DFT results

Formula	Symmetry	Case	Method	Remark	Result	expt.
BiSb₃S₆	-	sheet	PBEsol	doubtful: the cells may differ in a second way, such as a distortion that only some of them made, so their differences needn't come from the stated change	EA 3.94 eV	-
tetragonal Cu₃In₄Sn	P4mm	-	rev-vdW-DF2	doubtful	density of electronic states g(E) within roughly 0.2 eV on either side of the Fermi level 0.427 states/eV per atom	-
tetragonal TiTaCo₆	P4/mmm	+2.4% axial strain in the [100] direction	SevenNet-l3i5 (machine-learned potential)	-	strain energy 2.363 meV/atom; uniaxial stress (tension positive) 2.760 GPa	-
tetragonal SrZrO₃	-	-	LDA	-	average volume per atom 13.4 Å^3/atom	SrZrO3 (Pnma): volume = 13.79 Å³/atom (diffraction)
trigonal K₂PbHfO₄	P3̄m1	-	PBEsol	-	density of electronic states g(E) within roughly 0.2 eV on either side of the Fermi level 0.733 states/eV per atom	-
rhombohedral LuBiAl₂O₆	R3	under biaxial strain of +1.2% in the (0001) plane	mBJ	-	CBM effective mass 0.50 m₀	-
cubic BaCl₂	Fm3̄m	-1.5% axial strain in the [001] direction	PBE	-	lowest zone-center optical phonon frequency (negative if imaginary) 117.2 cm^-1; direction-averaged optical dielectric constant 2.903; mean long-wavelength refractive index 1.704; birefringence n_∥ − n_⊥ relative to the optic axis -0.005	unstrained BaCl2 (α, Pnma): refractive index = 1.736
tetragonal Mg₂ZrHfO₆	P4/mmm	-	PBE	doubtful	direction-averaged optical dielectric constant 5.149; mean long-wavelength refractive index 2.269	-
cubic Ni₂Zn₃Si	Fd3̄m	pressurized to 9 GPa	RPBE	doubtful	density of electronic states g(E) within roughly 0.4 eV on either side of the Fermi level 0.298 states/eV per atom	-
hexagonal IrCoGe	P6₃/mmc	-	r2SCAN	-	calculated band gap 0.00 eV	-
In6SbAs5	P3m1	-2% uniaxial strain along [0001]	GFN1-xTB (tight binding)	-	average volume per atom 29.0 Å^3/atom	-
tetragonal Hf₄Ti₂SiGeO₁₆	P4̄m2	-	MACE-MPA-0+D3(BJ) (machine-learned potential)	-	average volume per atom 11.8 Å^3/atom	-
PdNi	P-6m2	-	PET-OMat-S (machine-learned potential)	-	average volume per atom 13.3 Å^3/atom	-
monoclinic SnSi₂O₆	C2	under biaxial strain of +1.5% in the (001) plane	GW (G₀W₀@PBE)	-	calculated band gap 6.09 eV	-
monoclinic MgCd₂ZnTe₄	Cm	-	PBE+D3(BJ)	-	CBM effective mass 0.10 m₀	-
rhombohedral Cs₂CuMnF₆	R3m	-	PBE+U	-	average volume per atom 17.5 Å^3/atom	-